crystal	symmetry	case	measured	theory	remark	result
Na2AlH5	P4/mmm	+3.6% biaxial strain in the (110) plane	-	SevenNet-0 (machine-learned potential)	-	total energy per atom referenced to zero strain 4.207 meV/atom; mean biaxial stress (tension positive) 1.601 GPa
UCsF6	R-3, rhombohedral	-	-	optPBE-vdW	-	bulk modulus 17 GPa
AgGaSe2O8	C2/m	+1.2% uniaxial strain along [001]	-	hybrid DFT (HSE06)	-	atomic volume 14.3 Å³ per atom
pyrite TiO2	-	-	TiO2 (anatase, I41/amd): refractive index 2.554 (at 589 nm)	G0W0+BSE	-	reflectivity R(λ = 589 nm) 26.74 %; 589 nm refractive index 3.142
Nb2Hf2B3	C2/m, monoclinic	+1% biaxial strain in the (001) plane	-	PET-OMAD-S (machine-learned potential)	-	atomic volume 14.8 Å³ per atom
VFe2Ni5	I4/mmm	-	-	PET-OMat-S (machine-learned potential)	-	G_VRH 87.95 GPa; E_VRH 226.1 GPa; C11 313.2 GPa; C12 59.90 GPa; C13 141.0 GPa; C33 276.0 GPa
SiH4	C2/c, monoclinic	at 6 GPa	-	HSE06+BSE	-	Eb^exc of the direct-exciton ground state 0.613 eV; E_opt (first bright exciton) 5.913 eV; absorption edge at α = 10 μm⁻¹ 5.852 eV; reflectivity R(λ = 589 nm) 12.35 %; 589 nm refractive index 2.084
IrSnTe4	C2/m	P2/m order with 0% unlike pairs	-	DFT-PBEsol	doubtful: the average over energy may be far from the value at the Fermi level itself, and can even change the other way	DOS within ~0.4 eV of EF 0.524 states/eV per atom
Zn4HgCd3Se8	R3m, rhombohedral	-	-	hybrid DFT (HSE06)	-	calculated minimum direct band gap 1.130 eV
NiHf8Ge3	P422, tetragonal	-	-	DFT-PBEsol	-	DOS within ~0.4 eV of EF 0.803 states/eV per atom
TaAu8	I4/mmm	-	-	EAM (force field)	doubtful: it relaxed to a cell whose proportions differ from the given one's by over 8%	atomic volume 17.5 Å³ per atom
AlIr3B	R-3m, rhombohedral	-	-	BEEF-vdW	-	calculated Eg 0.00 eV
CoMnV6	Cmmm, orthorhombic	at 10 GPa	-	hybrid DFT (HSE06)	-	atomic volume 11.6 Å³ per atom
Ga4Al4Sb5As3	P3m1	-0.75% biaxial strain in the (11-20) plane	-	PET-MAD-S 1.6+D3(BJ) (machine-learned potential)	-	atomic volume 26.1 Å³ per atom
WN	P6_3mc, hexagonal	-	-	DFT (r2SCAN)	-	DOS within ~0.2 eV of EF 0.675 states/eV per atom; mean Fermi velocity ⟨vF⟩ 4.016 10⁵ m/s; E − E(Pnma) 124.1 meV/atom
TiZrSe2Te2	P-3m1, trigonal	-	-	HSE06+D3(BJ)	doubtful: it includes the strain energy of another functional's geometry	E_f -1.17 eV per atom
Ge2Ga2S5	P-3m1, trigonal	-1.2% biaxial strain in the (0001) plane	-	r2SCAN+rVV10	-	unit-cell edge length a 3.587 Å; lattice constant c 15.12 Å; mass density 4.388 g/cc; average nearest-neighbor distance 2.491 Å; shortest S–neighbor distance in the first coordination shell 2.347 Å; maximum first-shell bond length around sulfur 2.683 Å
Zn2CuCaSe4	I-42m, tetragonal	-1.2% uniaxial strain along [110]	-	DFT (r2SCAN)	-	total energy per atom referenced to zero strain 0.192 meV/atom; uniaxial stress (+ tensile, − compressive) -0.252 GPa
Y4C3	I-43d, cubic	-	-	PET-OMat-S (machine-learned potential)	-	atomic volume 17.6 Å³ per atom
Ga6AuCa	P4/mmm, tetragonal	at 20 GPa	-	DFT (r2SCAN)	-	unit-cell edge length a 3.937 Å; lattice constant c 8.294 Å; mass density 8.467 g/cc; average nearest-neighbor distance 2.482 Å; shortest Ca–neighbor distance in the first coordination shell 3.011 Å; maximum first-shell bond length around calcium 3.245 Å
S8O	Pca21	at 6 GPa	-	HSE06+D3(BJ)	-	calculated minimum direct band gap 2.941 eV
AlGa6Mg	P4/mmm, tetragonal	at 10 GPa	-	OFR2	-	DOS within ~0.2 eV of EF 0.337 states/eV per atom
Ga2Gd	P6/mmm, hexagonal	+3% uniaxial strain along [1-100]	unstrained Ga2Gd (P6/mmm): a = 4.223, c = 4.137 Å (diffraction)	DFT-PBEsol	-	unit-cell edge length a 4.279 Å; lattice constant c 4.006 Å; mass density 7.884 g/cc; average nearest-neighbor distance 2.676 Å; shortest Ga–neighbor distance in the first coordination shell 2.441 Å; maximum first-shell bond length around gallium 2.471 Å
C4H6O2	Fdd2, orthorhombic	at 4 GPa	-	DFT (r2SCAN)	-	calculated minimum direct band gap 5.270 eV